compound	space group	measured	method	formation energy from the elements [eV/atom]
GaTi2TaO8	Pc, monoclinic	-	r2SCANh	-3.0
MgGa2GeN4	I-42m, tetragonal	-	DFT (r2SCAN)	-0.7
Sr2YBiO6	Pn-3, cubic	-	DFT (r2SCAN)	-2.6
CrHf3N5	P-1, triclinic	-	DFT (r2SCAN)	-1.6
Ca4SnO5	P2/m, monoclinic	-	DFT (r2SCAN)	-2.8
w-BN	P63mc	formation enthalpy -263.2 kJ/mol (powder, 298.15 K, fluorine bomb calorimetry)	HSE06+D3	-1.4
YCu3InTc3O12	R-3, rhombohedral	-	r2SCAN+U	-1.8
In2GeTe4	P1, triclinic	-	r2SCAN+rVV10	-0.2
Mn3Si (trimanganese silicide)	Pm-3n, cubic	Mn3Si (Fm-3m): formation enthalpy -103 kJ/mol (298 K)	OFR2	-0.3
Cu3FeGa2Rh2O9	P-6m2	-	r2SCAN+U+rVV10	-1.3
V2Cr3Si	Cmmm, orthorhombic	-	DFT (r2SCAN)	-0.2
CoNi5Si3	Amm2, orthorhombic	-	DFT (r2SCAN)	-0.5
Si2Se3	P-1, triclinic	-	r2SCAN+rVV10	-0.5
Mg5Mn3O8	R-3m	-	r2SCAN+U	-2.6
Mn2WO5	Pbca	-	r2SCAN+U	-2.2
BeCdSn2As2	P63mc, hexagonal	-	r2SCAN+rVV10	0.1
Mg3ZrO5	Pca21, orthorhombic	-	DFT (r2SCAN)	-3.2
Mn2Cu	Fmmm, orthorhombic	-	DFT (r2SCAN)	0.0
ZrAs2Se5	C2, monoclinic	-	r2SCAN+rVV10	-0.6
Cu2Be2GeO5	Ibam	-	DFT (r2SCAN)	-1.8
Li4SeO5	I4/m, tetragonal	-	DFT (r2SCAN)	-1.7
TiRu2O7	P21/c	-	r2SCAN+rVV10	-1.8
Ba2SrPb2Sn4	Cmmm	-	r2SCAN+rVV10	-0.5
HfTc3O8	Cm, monoclinic	-	DFT (r2SCAN)	-2.1